DFT results

TiMn2 (space group Cmcm) was studied in r2SCAN, where its shear modulus of elasticity equals 87 GPa and its E equals 167 GPa. In the lab, TiMn2 (P63/mmc) shows a Young's modulus of 217 GPa (micro-indentation at room temperature).

Within r2SCAN, TiMo6Se8 (space group R-3) is found to have a shear modulus of elasticity of 33 GPa and an E of 85 GPa.

Within r2SCAN+rVV10, LiCaAs (space group Pnma) is found to have a shear modulus of elasticity of 38 GPa and an E of 90 GPa.

Ti8N (space group Fm-3m) was studied in r2SCAN, where its shear modulus of elasticity equals 57 GPa and its E equals 148 GPa.

Within r2SCAN, Fe6PdCuAl8 (space group P4/mmm) is found to have a shear modulus of elasticity of 77 GPa and an E of 195 GPa.

Within r2SCAN, ZnMoN2 (space group P6_3mc) is found to have a shear modulus of elasticity of 125 GPa and an E of 323 GPa.

Within r2SCAN, TaCuSi (space group Pnma) is found to have a shear modulus of elasticity of 108 GPa and an E of 276 GPa.

Within r2SCAN+U, AcNiO3 (space group Pm-3m) is found to have a shear modulus of elasticity of 108 GPa and an E of 270 GPa.

SiF4 (space group I-43m) was studied in r2SCAN+rVV10, where its shear modulus of elasticity equals 6 GPa and its E equals 15 GPa.

Within r2SCAN, Ti4B2N (space group P2_1/m) is found to have a shear modulus of elasticity of 144 GPa and an E of 346 GPa.

Within r2SCAN, beta-B6O is found to have a shear modulus of elasticity of 222 GPa and an E of 506 GPa. In the lab, B6O (R-3m) shows a shear modulus of 204 GPa and a Young's modulus of 459 GPa (ceramic, 298 K, with <1% B2O3, extrapolated to zero porosity).

Within r2SCAN+U, LiCuZnMn3O8 (space group P2_13) is found to have a shear modulus of elasticity of 67 GPa and an E of 177 GPa.

Within r2SCAN+U, VB2O4 (space group P2_1) is found to have a shear modulus of elasticity of 131 GPa and an E of 319 GPa.

LiBe2BO4 (space group Pmn2_1) was studied in r2SCAN, where its shear modulus of elasticity equals 141 GPa and its E equals 342 GPa.

Ti3CdB4 (space group P-6m2) was studied in r2SCAN, where its shear modulus of elasticity equals 102.1 GPa and its E equals 255 GPa.

Within r2SCAN, L10 MnPd is found to have a shear modulus of elasticity of 74 GPa and an E of 188 GPa.

Within r2SCAN+U, Na4MnO4 (space group Fmm2) is found to have a shear modulus of elasticity of 17 GPa and an E of 46 GPa.

Nb2S3 (space group P2_1/m) was studied in r2SCAN, where its shear modulus of elasticity equals 49 GPa and its E equals 124 GPa.

Nb5Fe3 (space group Im-3m) was studied in r2SCAN, where its shear modulus of elasticity equals 61 GPa and its E equals 162 GPa.

Within r2SCAN+rVV10, Na4MgWO6 (space group P-1) is found to have a shear modulus of elasticity of 63 GPa and an E of 154 GPa.

V14Mn11C10 (space group I4/m) was studied in r2SCAN, where its shear modulus of elasticity equals 117 GPa and its E equals 283 GPa.

NaAg2Fe5S9 (space group P2_1) was studied in r2SCAN, where its shear modulus of elasticity equals 14 GPa and its E equals 38 GPa.

RuO2 (space group P42/mnm) (no spin) was studied in r2SCAN, where its shear modulus of elasticity equals 106 GPa and its E equals 283 GPa.

Mn6Ga6AlSi5 (space group P4mm) was studied in r2SCAN, where its shear modulus of elasticity equals 115 GPa and its E equals 277 GPa.

MoB2O6 (space group C2) was studied in r2SCAN, where its shear modulus of elasticity equals 41 GPa and its E equals 100 GPa.

Th3P2N2 (space group R-3m) was studied in r2SCAN, where its shear modulus of elasticity equals 54 GPa and its E equals 139 GPa.

Within r2SCAN, ZrTiVMn3 (space group P6_3mc) is found to have a shear modulus of elasticity of 65 GPa and an E of 149 GPa.

TiTa7Fe4Ir6Sn8 (space group P-42_1m) was studied in r2SCAN, where its shear modulus of elasticity equals 81 GPa and its E equals 211 GPa.

Ti3BeO (space group Cmcm) was studied in r2SCAN, where its shear modulus of elasticity equals 117 GPa and its E equals 283 GPa.

HfZrCo4Si2 (space group P4/mmm) was studied in r2SCAN, where its shear modulus of elasticity equals 86 GPa and its E equals 226 GPa.

Within r2SCAN+U, Co2As2O7 (space group Cc) is found to have a shear modulus of elasticity of 44 GPa and an E of 116 GPa.

Within r2SCAN, Na2BeO2 (space group I-42d) is found to have a shear modulus of elasticity of 35 GPa and an E of 95 GPa.